[PBEsol] strontium orthoplumbate [I4/mmm]: cell volume per atom = 16.2 A^3/atom; vs observed: Sr2PbO4 (Pbam): volume 15.47 Å³/atom (diffraction)
[r²SCAN] K2Li2TiSe4 [C222]: cell volume per atom = 27.2 A^3/atom
[rev-vdW-DF2] ordered Hf0.25Zr0.25Ti0.5Te2 [P2/m]: cell volume per atom = 28.2 A^3/atom
[rev-vdW-DF2] ZrSiC2 [Pmm2]: cell volume per atom = 12.6 A^3/atom
[PBEsol] NiAs-type baria [P63/mmc]: cell volume per atom = 20.2 A^3/atom
[SevenNet-0 (machine-learned potential)] Re3Pt5 [Cmmm]: cell volume per atom = 15.1 A^3/atom
[PBEsol] akimotoite (magnesium metasilicate) [R-3], +1.5% (11-20) biaxial strain: cell volume per atom = 9.0 A^3/atom; vs observed: unstrained MgSiO3 (R-3): volume 8.75 Å³/atom (diffraction)
[EAM (force field)] Pt7Pd [Fm-3m], P = 3 GPa: cell volume per atom = 14.8 A^3/atom